Calculated properties

| compound | symmetry | case | method | remark | result | experiment |
|---|---|---|---|---|---|---|
| Mg2CdZnS4 | I-42m | -1.2% biaxial strain in the (001) plane | DFT (PBE) | - | (001) out-of-plane strain 1.623 % | - |
| MoSSe | - | sheet, ε_biax = -1% in plane | r2SCAN meta-GGA | - | EA 4.07 eV | - |
| tetragonal WSi2 | I4/mmm | - | LAK | - | V/N 13.5 Å3/atom | volume 13.48 Å³/atom (diffraction) |
| hexagonal TaAs | #189 | - | DFT (PBEsol) | - | B0 144 GPa | - |
| Mg2AsI | R3m | -1.5% uniaxial strain along [11-20] | DFT (PBEsol) | - | average transverse strain 0.525 % | - |
| rocksalt SrTe | - | (111) in-plane biaxial strain of -1.2% | DFT (PBE) | - | computed band-gap energy 1.58 eV | unstrained SrTe (Fm-3m): smallest direct gap 3.6 eV (optical spectroscopy) |
| tetragonal ordered Zn0.8Hg0.2S | #119 | lattice parameters set to Cd4HgS5 values | PBE0 | - | computed band-gap energy 2.17 eV | - |
| tetragonal ScSn2BiO6 | #123 | - | MACE-MPA-0 (machine-learned potential) | - | V/N 14.7 Å3/atom | - |
| tetragonal CrMnP | #129 | - | PET-OMat-S (machine-learned potential) | - | V/N 11.8 Å3/atom | - |
| orthorhombic PdNi3Ti2Si2 | #25 | - | DFT (PBE) | - | formation energy per atom -0.59 eV per atom | - |
| monoclinic NiAs2 | #15 | - | DFT-LDA | - | Debye temperature from elastic wave velocities 363.5 K | - |
| tetragonal LaIrGe3 | #107 | - | r2SCAN meta-GGA | doubtful: it includes the strain energy of another functional's geometry | formation energy per atom -0.78 eV per atom | - |